First-principles data

At the DFT-r2SCAN level, PtPdNi2Ge4 (space group Pm) (-3% uniaxial strain along [001], other dimensions held) shows a DOS near EF (about ±0.2 eV) of 0.260 states/eV per atom.

According to PET-OMAD-S+D3(BJ) (machine-learned potential), YScSi2O7 (space group C2) (+2% biaxial strain in the (010) plane) has a strain-induced change in total energy of 7.770 meV atom⁻¹ and an average in-plane stress (tensile positive) of 5.197 GPa.

At the DFT-PBEsol level, GeAl2O4 (space group Fd-3m) (remark: without LO-TO splitting) shows a highest optical phonon frequency at Γ of 705 cm-1.

According to SCAN, Ga2NAs (space group P3m1) (+1% biaxial strain in the (10-10) plane) has a DOS near EF (about ±0.2 eV) of 0.138 states/eV per atom.

At the DFT-PBE level, Sr2FeWO6 (space group Fm-3m) shows a net spin moment of 0.40 μ_B/atom.

At the DFT-r2SCAN level, theta-Al2O3 (-4.5% biaxial strain in the (001) plane) shows a strain-induced change in total energy of 47.12 meV atom⁻¹ and an average in-plane stress (tensile positive) of -15.46 GPa.

According to DFT-PBE, ZrGe2 (space group Cmcm) (+2.4% uniaxial strain along [100]) has a DOS near EF (about ±0.2 eV) of 0.265 states/eV per atom.

According to MACE-MPA-0 (machine-learned potential), Hf2ZrCr2N5 (space group R3m) (+1% biaxial strain in the (0001) plane) has a strain-induced change in total energy of 2.705 meV atom⁻¹ and an average in-plane stress (tensile positive) of 4.054 GPa.

At the DFT-PBE level, RuIrSi4 (space group R-3m) (remark: doubtful: it includes the strain energy of another functional's geometry) shows an E_form of -0.35 eV/atom.

According to DFT-PBE, LaSc2N3 (space group P-3m1) has a volume per atom of 13.7 Å3/atom.

According to PBEsol+SOC, an isolated sheet of ZrTaS2Te2 has an E_vac − EF of 4.77 eV.

According to DFT-r2SCAN, ordered NaCl0.8Br0.2 (space group R-3m) (-2.25% biaxial strain in the (0001) plane) has a volume per atom of 21.9 Å3/atom.

According to MACE-MPA-0+D3(BJ) (machine-learned potential), CaZn2P2 (space group P-3m1) (+3% biaxial strain in the (10-10) plane, other dimensions held) has a wavenumber of the lowest-lying optical phonon at the Brillouin zone centre (negative if imaginary) of 84.86 cm-1.

At the rVV10 level, TaW2ReS8 (space group Pmm2) shows a calculated band gap of 0.00 eV.

At the DFT (LDA) level, 2H-Si0.5Ge0.5 shows a volume per atom of 20.9 Å3/atom.

At the HSE06@PBE level, CdHgSTe (space group P2) shows a calculated band gap of 0.86 eV.

At the DFT-PBE level, Na2IrO3 (space group C2/m) shows a net spin moment of 0.17 μ_B/atom.

According to HSE06@PBE, orthorhombic CaHfO3 (+1% biaxial strain in the (100) plane) has a calculated band gap of 6.43 eV.

According to DFT-PBEsol, RbKPb2I6 (space group P4/mmm) (remark: without LO-TO splitting) has a highest optical phonon frequency at Γ of 121 cm-1.

At the DFT-PBEsol level, HfW2N3 (space group P-3m1) shows a volumetric mass density of 15.60 g/cc, a mean NN distance of 2.160 angstrom, an a-axis length of 3.069 angstrom, a length of lattice vector c of 7.674 angstrom and a mean distance between the tungsten site and the 6 closest atoms of 2.178 angstrom.

According to DFT-PBEsol, Al4HfNbC5 (space group R3m) (on the lattice of Al4HfZrC5) has a mean NN distance of 2.075 angstrom and a mean distance between the niobium site and the 6 closest atoms of 2.314 angstrom.

At the DFT-PBE level, Ni4AuCuSn2 (space group Amm2) (+1% uniaxial strain along [100], other dimensions held) shows a DOS near EF (about ±0.2 eV) of 0.588 states/eV per atom.

According to WC, LaFe3Sn2 (space group P6/mmm) has a DOS near EF (about ±0.2 eV) of 1.021 states/eV per atom, a spin polarisation in the vicinity of the Fermi level of -20.76 % and a largest single-site spin moment (m_max) of 2.335 μB.

At the DFT-PBE level, Pb2MnZnO4 (space group P4/mmm) (remark: not the ground state) shows a net spin moment of 0.00 μ_B/atom.

At the SevenNet-l3i5+D3(BJ) (machine-learned potential) level, CdI2-type SnSe2 (+5.4% shear strain between [1-100] and [0001]) shows a strain-induced change in total energy of 2.258 meV atom⁻¹ and a shear stress of 0.486 GPa.

At the DFT-PBE level, RuCo2NiSi8 (space group P2/m) (+0.5% biaxial strain in the (001) plane) (remark: doubtful: the average over energy may be far from the value at the Fermi level itself, and can even change the other way) shows a DOS near EF (about ±0.4 eV) of 0.342 states/eV per atom.

At the DFT-PBEsol level, m-ZrO2 (-1% uniaxial strain along [010]) shows a strain-induced change in total energy of 0.862 meV atom⁻¹ and a tension-positive uniaxial stress of -2.280 GPa.

According to DFT (LDA), Ni2Ga2N (space group P4/mmm) (remark: doubtful: it includes the strain energy of another functional's geometry) has an E_form of 0.21 eV/atom.

At the DFT-PBE level, NbSiC2 (space group P3m1) shows a DOS near EF (about ±0.2 eV) of 0.377 states/eV per atom.

According to DFT-r2SCAN, Ca4Fe6ReO16 (space group Fmm2) has a calculated gap between occupied and unoccupied bands at the sampled k-points (may overestimate the band gap, reported as 0 below 0.1 eV) of 0.58 eV.

According to DFT-PBE, Na2CoFeF6 (space group C2/m) has a Debye temperature from elastic constants of 351.4 K.

According to DFT-PBEsol, MnCoSi (space group Pnma) has a DOS near EF (about ±0.4 eV) of 0.857 states/eV per atom, a spin polarisation in the vicinity of the Fermi level of -3.44 % and a largest single-site spin moment (m_max) of 2.263 μB. As measured, MnCoSi (Pnma) has an ordered moment of 2.6 μB (for Mn, 4.2 K, neutron diffraction).